Computed values

Calculations on a Vac_Al× center (site 5 of 6) in aluminium oxide (Al2O3) (Pm) (30-site supercell, μ_Al at the Al-rich limit) with LAK (remark: doubtful: it includes the strain energy of another functional's geometry) yield a formation energy of 11.8 eV.

Calculations on ullmannite-type IrBiTe with DFT-HSE06 yield a mean atomic volume of 23 Å³/atom.

Calculations on a Fe_Ir center in Ir3Sn7 (Im-3m) (1/12 substitution) with r²SCAN+rVV10 yield a substitution energy of 1.5 eV.

With rVV10, we obtain for a 2D slab of Sc4C2F3 (P-3m1) (2 layers thick) a cleavage energy of 0.3 J m-2.

With DFT-r2SCAN, we obtain for Sn2BiSbSe2S3 (Cm) a mean atomic volume of 28 Å³/atom.

Calculations on In2CrTeO8(010) surface (Cmmm) (thickness t = 10.3 Å) with MS0 yield an electron affinity (EA) of 6.6 eV.

With vdW-DF, we obtain for Mg4LaIr2(100) surface (P42/mnm) (thickness t = 8.4 Å) a DOS within ~0.2 eV of EF of 0.324 states/eV per atom.

Calculations on an In_Mn center in a sheet of HMnCl3 (1/6 substitution) with r²SCAN+rVV10 (remark: not the ground state) yield a computed maximum bandgap in the neighbourhood of the Fermi energy of 1.265 eV and a computed HOMO-LUMO energy gap ΔEHL of 0.630 eV.

With DFT-r2SCAN, we obtain for a neutral Ti vacancy (site 3 of 3) in Ti5Sn2 (C2/m) (28-atom cell) a DOS within ~0.4 eV of EF of 1.055 states/eV per atom.

Calculations on ZrNb2C2 (Immm) with DFT-r2SCAN yield a DOS within ~0.2 eV of EF of 0.299 states/eV per atom.

Calculations on Hf12Ga3SiC8 (C2/m) (intermediate pair configuration) with DFT-r2SCAN yield a DOS within ~0.4 eV of EF of 0.207 states/eV per atom and a pair binding energy (negative = bound) of -0.220 eV.

With SevenNet-0 (machine-learned potential), we obtain for Ca3Pd2In3Ge (P-62m) a mean atomic volume of 24 Å³/atom.

Calculations on a Zr_Hf center in hafnium digermanide (HfGe2) (P3212) (1/9 substitution) with DFT-r2SCAN yield a DOS within ~0.4 eV of EF of 0.342 states/eV per atom.

With PET-OMAD-S (machine-learned potential), we obtain for Nb2WSi3Ge3 (C2) a ΔEf of -0.4 eV atom⁻¹.

Calculations on MnCr2TeO8 (Cmmm) with MS0 (remark: not the ground state) yield a net spin moment of 0.7 μB per atom.

Calculations on SrNiH6(11-20) surface (R-3m) (thickness t = 9.3 Å) with HSEsol+SOC yield a VBM depth below vacuum of 6.2 eV.

With HSE06+D3(BJ), we obtain for a Bi_Ta center in Zr3TaS8 (R-3m) (1/4 substitution) a substitution energy of 2.2 eV.

Calculations on CrCo5 (C2/m) with DFT-PBEsol (remark: doubtful) yield a ΔEf of 0.0 eV atom⁻¹.

Calculations on a neutral Hf-on-Zr antisite in HfZrNb2N4 (P-6m2) (32-atom cell) with MGGAC yield a DOS within ~0.4 eV of EF of 0.360 states/eV per atom.

Calculations on Mg2PtH4 (Fmmm) with DFT-PBEsol (remark: doubtful: it relaxed to a cell whose proportions differ from the given one's by over 8%) yield a mean atomic volume of 9 Å³/atom.

With DFT-PBEsol, we obtain for Zn2Ge3O8 (C2/m) a Debye temperature from elastic constants of 426.7 K.

Calculations on CsO3Br (R3m) with MACE-MPA-0 (machine-learned potential) yield a ΔEf of -0.9 eV atom⁻¹. Experimentally, CsO3Br (R3m) has a formation enthalpy of -374 kJ/mol (298 K).

With DFT-HSE06, we obtain for AgSbSe (Pnma) a computed direct gap Eg,dir of 0.621 eV and a hole conductivity effective mass (directional harmonic mean) of 0.172 m₀.

Calculations on a 2D slab of W3MoS8 (Pm) (2 layers thick) with DFT (LDA) yield a computed bandgap energy of 1.2 eV. When Mo0.25W0.75S2 (alloy, P63/mmc) is measured, the band gap is 2.27 eV (1 layer, 300 K, scanning tunnelling spectroscopy).

With HISS, we obtain for Ru3Co3Ni2Al4(100) surface (P2/m) (thickness t = 6.1 Å) (remark: doubtful) a WF of 4.5 eV.

With DFT-r2SCAN, we obtain for VMo4GeSi2 (I4/mcm) a cell length a of 9.692 Å, a unit-cell edge length c of 4.841 Å, a crystallographic density Dx of 8.232 g/cc, an average nearest-neighbor distance of 2.517 Å and a minimum nearest-neighbour distance of 2.420 Å.

Calculations on Hg substituting for Cd in Cd2Zn3O5 (R-3m) (1 in 8) with Hartree-Fock yield a computed maximum bandgap in the neighbourhood of the Fermi energy of 9.841 eV and a computed HOMO-LUMO energy gap ΔEHL of 9.841 eV. Experimentally, Cd0.4Zn0.6O (alloy, wurtzite, P63mc) has an optical gap of 2.95 eV (direct, electrodeposited polycrystalline film, optical transmission).

Calculations on EuZn2 (Imma) with DFT-PBEsol yield a ΔEf of -0.3 eV atom⁻¹.

Calculations on the (10-10) surface of Sc4Rh2AuCu (R-3m) (4.0 Å film) with DFT-PBEsol yield a DOS within ~0.2 eV of EF of 0.798 states/eV per atom.

Calculations on Sc10C2NCl15 (P1) with MS-B86bl yield a DOS within ~0.4 eV of EF of 0.347 states/eV per atom.

With AM05, we obtain for an Ir_i× center in BaScIrO6 (P312) (27-site supercell) a DOS within ~0.4 eV of EF of 0.582 states/eV per atom, a near-EF spin polarization of -11.99 %, a net spin magnetisation per cell of 5.628 μ_B and a largest on-site spin moment of 1.287 μ_B.

With PBEsol+DMFT, we obtain for a N_C center (site 1 of 3) in Zr4NbC5 (R-3m) (dopant: N, 20%) a highest long-lived on-site d-electron moment in the paramagnetic (PM) phase of 0.000 μ_B and a largest instantaneous d-shell moment m_inst of 1.651 μ_B.